Q: What does hybrid DFT (HSE06) give for a Cd_Tl center in ZrTl2Br6 (C2/m) (1/8 substitution)?
A: The computed largest Eg near the Fermi energy is 2.100 eV, the computed occupied-unoccupied gap is 1.029 eV, the net spin magnetic moment per cell is 1 μB and the maximum local spin moment is 0.467 μB.

Task: estimate the hybrid DFT (HSE06) result for a V_In^{×} center (site 2 of 5) in ordered In0.625Ga0.375N (Pm) (32-atom supercell).
Answer: computed largest Eg near the Fermi energy 1.071 eV, computed occupied-unoccupied gap 1.071 eV, net spin magnetic moment per cell 3 μB and maximum local spin moment 0.718 μB

Task: estimate the hybrid DFT (HSE06) result for MnMg2CaSe4 (Fmmm).
Answer: computed largest Eg near the Fermi energy 2.199 eV, computed occupied-unoccupied gap 2.199 eV and maximum local spin moment 4.494 μB

Q: What does B1WC give for a Pd_Si center in cubic CaSiO3 perovskite (doped with 25% palladium)?
A: The computed largest Eg near the Fermi energy is 3.580 eV and the computed occupied-unoccupied gap is 2.602 eV.

Q: What does HISS give for a Cr_Al center in delafossite AlCuO2 (R-3m) (1/16 substitution)?
A: The computed largest Eg near the Fermi energy is 4.458 eV, the computed occupied-unoccupied gap is 4.458 eV, the net spin magnetic moment per cell is 3 μB and the maximum local spin moment is 2.616 μB.

In experiments on undoped HfS1.2Se0.8 (alloy, CdI2-type layered hexagonal, P-3m1), the band gap is 1.66 eV (300 K, optical absorption).
Q: What does HSE06+D3(BJ) give for an I_Se center (site 1 of 2) in ordered HfS1.2Se0.8 (C2/m) (1/12 substitution)?
A: The computed largest Eg near the Fermi energy is 1.560 eV and the computed occupied-unoccupied gap is 0.000 eV.

Task: estimate the DFT-LDA result for ordered Ga0.75Al0.25P0.75Sb0.25 (Pmm2).
Answer: computed largest Eg near the Fermi energy 0.591 eV and computed occupied-unoccupied gap 0.591 eV

In the lab, undoped ZnS (6H, P63mc) shows a band gap of 3.84 eV.
Task: estimate the hybrid DFT (HSE06) result for a Se_S center (site 1 of 3) in 6H-ZnS (P63mc) (1/24 substitution).
Answer: computed largest Eg near the Fermi energy 3.217 eV and computed occupied-unoccupied gap 3.217 eV

Q: What does hybrid DFT (HSE06) give for As substituting for O (4-fold site) in In2Si2O7 (Fd-3m) (1 in 28) (remark: doubtful)?
A: The computed largest Eg near the Fermi energy is 1.259 eV and the computed occupied-unoccupied gap is 1.259 eV.

Task: estimate the hybrid DFT (HSE06) result for a V_Sr^{×} center in Sr4LiB3N6 (Im-3m) (28-atom supercell).
Answer: computed largest Eg near the Fermi energy 2.866 eV, computed occupied-unoccupied gap 0.000 eV, net spin magnetic moment per cell 2 μB and maximum local spin moment 0.118 μB

Task: estimate the HISS result for a Cl_O center (5-fold site) in CoAuNa2O4 (Amm2) (1/16 substitution) (remark: not the ground state).
Answer: computed largest Eg near the Fermi energy 3.804 eV, computed occupied-unoccupied gap 3.804 eV, net spin magnetic moment per cell 9 μB and maximum local spin moment 2.588 μB

Q: What does hybrid DFT (HSE06) give for a Cu_Mg center in K2Mg2AsBi (P4mm) (1/8 substitution)?
A: The computed largest Eg near the Fermi energy is 0.803 eV and the computed occupied-unoccupied gap is 0.000 eV.

Q: What does DFT (r2SCAN) give for La2FeSnO6 (R-3) (remark: not the ground state)?
A: The computed largest Eg near the Fermi energy is 1.151 eV and the computed occupied-unoccupied gap is 0.858 eV.

Q: What does RS-DDH give for Ca2HgBr6 (C2/m)?
A: The computed largest Eg near the Fermi energy is 4.021 eV and the computed occupied-unoccupied gap is 4.021 eV.

As measured, Y2S3 (monoclinic, P21/m) has a band gap of 2.58 eV.
Q: What does HSE12s give for Y2S3 (Pnma)?
A: The computed largest Eg near the Fermi energy is 1.436 eV and the computed occupied-unoccupied gap is 1.436 eV.

Experimentally, unstrained MgTe (phase not stated) has a band gap of 3.49 eV.
Q: What does DFT-LDA give for MgTe (Imm2) (+0.5% biaxial strain in the (110) plane)?
A: The computed largest Eg near the Fermi energy is 2.349 eV and the computed occupied-unoccupied gap is 2.349 eV.